WMoSe2Te2 [P3m1] | LDA | calculated maximum gap around the Fermi energy: 0.492 eV | calculated E_gap (HOMO-LUMO): 0.492 eV
Ag₂Nb₄O₁₁ [R3c], Cl incorporated on the O sublattice (site 5 of 5), 1 in 22 | B3LYP | calculated maximum gap around the Fermi energy: 3.048 eV | calculated E_gap (HOMO-LUMO): 0.392 eV | total magnetization of the cell: 0.999 μB | highest spin moment of any atom: 0.206 μB [experimental value: undoped Ag2Nb4O11 (R3c): band gap 3.1 eV]
Mg₂Pb₂SSe₃ [P1], neutral vacant S site (next to 2 Mg and 4 Pb), 32-atom cell | HSE06@PBE | calculated maximum gap around the Fermi energy: 0.925 eV | calculated E_gap (HOMO-LUMO): 0.925 eV
Al₂SeS, atomically thin sheet | HSE06 | calculated maximum gap around the Fermi energy: 2.770 eV | calculated E_gap (HOMO-LUMO): 2.770 eV
Mg₄AsBr₃Cl₂ [P31m], neutral Br antisite on the Cl site, 30-atom cell | HSE06@PBE | calculated maximum gap around the Fermi energy: 3.022 eV | calculated E_gap (HOMO-LUMO): 3.022 eV
AlGa₃O₆ [R3], In incorporated on the Al sublattice, 1 in 4 | BLYP | calculated maximum gap around the Fermi energy: 3.099 eV | calculated E_gap (HOMO-LUMO): 3.099 eV [experimental value: Al0.5Ga1.5O3 (alloy, monoclinic beta, C2/m): band gap 5.15 eV (film, XPS energy loss onset)]
MgCoGeO4 [Imma], neutral Mg-on-Co antisite, 28-atom cell | r2SCAN (remark: doubtful) | calculated maximum gap around the Fermi energy: 1.457 eV
Al₂SbAs [P4̄m2] | HSE06 | calculated maximum gap around the Fermi energy: 1.316 eV | calculated E_gap (HOMO-LUMO): 1.316 eV
Ca3PbF8 [Pm-3m], S substituting for F, 1 in 16 | HSE06@PBE | calculated maximum gap around the Fermi energy: 3.808 eV | calculated E_gap (HOMO-LUMO): 1.423 eV | total magnetization of the cell: 1 μB | highest spin moment of any atom: 0.288 μB
wurtzite ZnS [P63mc], under -0.5% of biaxial strain in the (0001) plane | PBE | calculated maximum gap around the Fermi energy: 2.090 eV | calculated E_gap (HOMO-LUMO): 2.090 eV [experimental value: unstrained ZnS (2H, P63mc): band gap 3.91 eV (2 K, gap at Gamma)]
MgCdS₂ [P3m1] | optB88-vdW | calculated maximum gap around the Fermi energy: 2.060 eV | calculated E_gap (HOMO-LUMO): 2.060 eV
GeSi₃O₈ [P2/m], Bi incorporated on the Si sublattice (site 2 of 2), 1 in 12 | PBEsol+D3(BJ) | calculated maximum gap around the Fermi energy: 1.780 eV | calculated E_gap (HOMO-LUMO): 0.121 eV
Sr₂HfO₄ [Pbam] | HSE06@PBE | calculated maximum gap around the Fermi energy: 5.095 eV | calculated E_gap (HOMO-LUMO): 5.095 eV
YSc₂InN₄ [P2/m] | r2SCAN | calculated maximum gap around the Fermi energy: 1.210 eV | calculated E_gap (HOMO-LUMO): 1.210 eV
Li₂CN₂ [I4/mmm] | HSE06 | calculated maximum gap around the Fermi energy: 4.895 eV | calculated E_gap (HOMO-LUMO): 4.895 eV
rutile-type SiO₂, neutral vacant Si site, 24-atom cell | PBEsol (remark: doubtful: the moment doesn't fit the electron count, so bands are partly filled on this k-mesh) | calculated maximum gap around the Fermi energy: 5.436 eV | calculated E_gap (HOMO-LUMO): 0.000 eV [experimental value: undoped SiO2 (P42/mnm): optical gap 8.75 eV (single crystal, 290 K, optical absorption threshold)]
LiMnNbO₄ [P4₃22] | HSE06 | calculated maximum gap around the Fermi energy: 3.656 eV | calculated E_gap (HOMO-LUMO): 3.656 eV | highest spin moment of any atom: 4.547 μB
In₂AlGaN₄ [Pm] | HSE06@PBE | calculated maximum gap around the Fermi energy: 1.665 eV | calculated E_gap (HOMO-LUMO): 1.665 eV
InAlO3 [P63/mmc], neutral In-on-Al antisite, 30-atom cell | PBEsol+D3(BJ) | calculated maximum gap around the Fermi energy: 2.103 eV | calculated E_gap (HOMO-LUMO): 2.103 eV
Li₂Cu₂SeTe [P4mm] | PBEsol | calculated maximum gap around the Fermi energy: 0.718 eV | calculated E_gap (HOMO-LUMO): 0.718 eV
TiSiC₂ [P3m1], As incorporated on the C sublattice (site 4 of 6), 1 in 18 | optB88-vdW | calculated maximum gap around the Fermi energy: 0.782 eV | calculated E_gap (HOMO-LUMO): 0.000 eV
Zn₂GaAl₃O₈ [R3̄m], In incorporated on the Zn sublattice, 1 in 4 | r2SCAN | calculated maximum gap around the Fermi energy: 3.400 eV | calculated E_gap (HOMO-LUMO): 0.000 eV
InSb | PBE0 | calculated maximum gap around the Fermi energy: 0.930 eV | calculated E_gap (HOMO-LUMO): 0.930 eV [experimental value: band gap 0.17 eV (ZnS type, 298 K)]
Ga2AlBN4 [Pm], neutral Al-on-Ga antisite (site 2 of 2), 32-atom cell | PBE0@PBE | calculated maximum gap around the Fermi energy: 4.585 eV | calculated E_gap (HOMO-LUMO): 4.585 eV